Calculated properties

Calculations on cristobalite-type GeO2 [P4_12_12, no. 92] ([100]–[001] shear strain: +3.6%) with DD-PBE0 yield a calculated minimum direct band gap of 7.452 eV. In experiments on unstrained GeO2 (rutile, P42/mnm), the band gap is 4.68 eV (10 K, optical absorption).

With WC, we obtain for Si2C3 [C2/m, no. 12] (under uniaxial strain of +2% in the [100] direction, other dimensions fixed) a calculated minimum direct band gap of 1.684 eV.

Calculations on BaSr2CaS4 (barium strontium calcium sulfide) [Cmmm, no. 65] (-3% isotropic strain within the (001) plane) with DFT (PBEsol) yield a calculated minimum direct band gap of 1.916 eV.

With r2SCAN meta-GGA, we obtain for InSbSe2 [C2/m, no. 12] a calculated minimum direct band gap of 0.610 eV.

Calculations on Bi2O2Se [I4/mmm, no. 139] with HSE06 hybrid DFT yield a calculated minimum direct band gap of 2.179 eV.

With HSE06+D3, we obtain for Hf4Se5S3 [Pm, no. 6] (Pm atomic arrangement with 46% mixed pairs) a calculated minimum direct band gap of 1.258 eV and an energy measured from that of the Pm ordering with an unlike-pair fraction of 54% of -1.232 meV/atom.

With PBE0@PBE, we obtain for MgCdSe2 (magnesium cadmium selenide) [P3m1, no. 156] a calculated minimum direct band gap of 2.938 eV.

With HSE06 hybrid DFT, we obtain for Ba2ZnAsSb [Cmc2_1, no. 36] a calculated minimum direct band gap of 1.170 eV.

Calculations on SnPb5Se3TeS2 [Cm] with HSE06 hybrid DFT yield a calculated minimum direct band gap of 0.589 eV.

Calculations on GeSnO3 [R3m, no. 160] with rSCAN yield a calculated minimum direct band gap of 3.121 eV.

With r²SCAN+D3(BJ), we obtain for C12H8AgN5O3 [C2, no. 5] (P = 1.5 GPa) a calculated minimum direct band gap of 1.779 eV.

Calculations on vacancy-ordered double perovskite Cs2PtBr6 [Fm-3m] with HSE06 hybrid DFT yield a calculated minimum direct band gap of 2.382 eV. Experiment gives Cs2PtBr6 (Fm-3m) an optical gap of 1.88 eV (powder).

With r2SCAN meta-GGA, we obtain for Cu2TiS2Te [Imm2] a calculated minimum direct band gap of 0.567 eV.

With HSE06 hybrid DFT, we obtain for MgCdHg2Se4 (magnesium cadmium mercury selenide) [P-1, no. 2] (-2.4% isotropic strain within the (010) plane) a calculated minimum direct band gap of 2.109 eV.

Calculations on CS2 [P42/mnm] (at 0.5 GPa) with r2SCAN meta-GGA yield a calculated minimum direct band gap of 3.004 eV.

Calculations on C6H6S6 [P21/c] (+0.8% uniaxial strain along [010]) with HSE06+D3 yield a calculated minimum direct band gap of 3.544 eV, a hole conductivity effective mass (directional harmonic mean) of 3.930 m0, an energy difference ΔE with respect to the unstrained lattice of 0.006 meV/atom and a σ_uniaxial (tensile > 0) of 0.130 GPa.